[PET-MAD-S 1.6 (machine-learned potential)] orthorhombic NbTi3Si2Ge2 (No. 47): formation energy from the elements = -0.43 eV per atom
[PBE] Ag3Cu3Sn2 (Pm), +1% biaxial strain in the (001) plane: a-axis lattice constant = 4.991 Å, b = 4.564 Å, c lattice constant = 6.044 Å, density ρ = 9.067 g/cm³, average nearest-neighbor distance ⟨d_NN⟩ = 2.739 Å, d_min(Cu–first shell) = 2.632 Å
[PBEsol] orthorhombic intermetallic CoFe (No. 65), at a pressure of 6 GPa: maximum first-shell Fe–neighbour separation r_max = 2.403 Å, (V − V_0)/V_0 = -2.626 %
[PET-OMAD-S (machine-learned potential)] NbNiGe2Si2 (C2), at 20 GPa: V/N = 12.9 Å^3/atom
[PET-OMat-S (machine-learned potential)] HgCd3S3Se (P3m1) (remark: without LO-TO splitting): top zone-centre optical mode = 275 cm-1
[PBE] tetragonal SrZrO3 (I4/mcm), -2% uniaxial strain along [110]: a-axis lattice constant = 5.761 Å, c lattice constant = 8.435 Å, density ρ = 5.384 g/cm³, average nearest-neighbor distance ⟨d_NN⟩ = 2.197 Å, d_min(O–first shell) = 2.077 Å, maximum first-shell O–neighbour separation r_max = 2.115 Å; vs measured: unstrained SrZrO3 (tetragonal perovskite, I4/mcm): density 5.3 g/cm³ (1173 K, theoretical density); unstrained SrZrO3 (tetragonal, I4/mcm): a = 5.85, c = 8.295 Å (high-temperature form, above 900 C)
[LDA] FeGa3 (P42/mnm): calculated VBM–CBM gap = 0.37 eV
[PET-OMAD-S (machine-learned potential)] orthorhombic Cs2SnBr2I4 (No. 44), +0.8% [001] uniaxial strain: strain-induced change in total energy = 0.108 meV/atom, axial stress under uniaxial loading (tensile positive) = 0.105 GPa
[PBE] trigonal V3MnFeGe3 (vanadium manganese iron germanide) (No. 162): a-axis lattice constant = 7.129 Å, c lattice constant = 4.887 Å
[PBEsol] trigonal WSiC2 (No. 156): D(E) averaged from about 0.4 eV below to about 0.4 eV above E_F = 0.336 states/eV per atom
[PBEsol] Mo6PbS8 Chevrel phase, biaxially strained by +2.4% in the (0001) plane: V/N = 18.8 Å^3/atom; vs measured: unstrained Mo6PbS8 (R-3): volume 18.63 Å³/atom (diffraction)
[PBEsol] orthorhombic LaLuAl2O6 (lanthanum lutetium aluminum oxide) (No. 44): a-axis lattice constant = 5.282 Å, b = 7.454 Å, c lattice constant = 5.287 Å, density ρ = 7.399 g/cm³, average nearest-neighbor distance ⟨d_NN⟩ = 1.973 Å, d_min(La–first shell) = 2.321 Å
[rev-vdW-DF2] rhombohedral CdSiP2 (No. 160): density ρ = 3.801 g/cm³, average nearest-neighbor distance ⟨d_NN⟩ = 2.307 Å, a-axis lattice constant = 3.942 Å, c lattice constant = 19.72 Å, average distance from the Cd site to its 3 nearest neighbors = 2.470 Å; vs measured: CdSiP2 (I-42d): density 3.97 g/cm³ (298 K, pycnometry)
[PBE+U] SrMnZnF6 (P-31c): formation energy from the elements = -3.27 eV per atom
[PBEsol] orthorhombic intermetallic Pd2NiSn (No. 59), in the Ag2NiSn lattice: average nearest-neighbor distance ⟨d_NN⟩ = 2.740 Å, average distance from the Pd site to its 12 nearest neighbors = 2.837 Å
[PBEsol] W3Mo5N8 (P-6m2), +1.5% uniaxial strain along [0001]: D(E) averaged from about 0.4 eV below to about 0.4 eV above E_F = 0.395 states/eV per atom, strain-induced change in total energy = 4.746 meV/atom, axial stress under uniaxial loading (tensile positive) = 10.19 GPa
[PBEsol] tetragonal ordered Sn0.75Ge0.25O2 (No. 121), biaxially strained by -1.2% in the (001) plane: out-of-plane strain ε_⊥ for the (001) orientation = 1.249 %
[PBE] trigonal ordered Mg0.75Hg0.25S (No. 156): calculated VBM–CBM gap = 1.39 eV
[PBEsol] cubic intermetallic SnAg2Cu (No. 225), at a pressure of 12 GPa: D(E) averaged from about 0.2 eV below to about 0.2 eV above E_F = 0.215 states/eV per atom
[PBEsol] Hg4S3Se (P3m1), on the lattice of Cd4S3Se: C44 = 11.35 GPa, ν (Hill average) = 0.402, longitudinal sound velocity v_l (polycrystalline) = 3.235 km/s, v_t (polycrystal) = 1.309 km/s, Debye temperature (elastic) = 149.9 K
[SevenNet-l3i5 (machine-learned potential)] rock-salt ZrN (Fm-3m), +1.5% biaxial strain in the (110) plane: V/N = 12.5 Å^3/atom; vs measured: unstrained ZrN (Fm-3m): volume 11.99 Å³/atom (diffraction)
[PET-MAD-S 1.6 (machine-learned potential)] zinc blende CuCl, sphalerite-type input structure: formation energy from the elements = -0.55 eV per atom; vs measured: formation enthalpy -137.2 kJ/mol, or -0.711 eV/atom
[PBEsol] rhombohedral ordered Si2.5Sn0.5C2 (No. 160), at a pressure of 5 GPa: V/N = 13.2 Å^3/atom
[PBE] hexagonal LaZn3Si2 (lanthanum zinc silicide) (No. 191): V/N = 18.6 Å^3/atom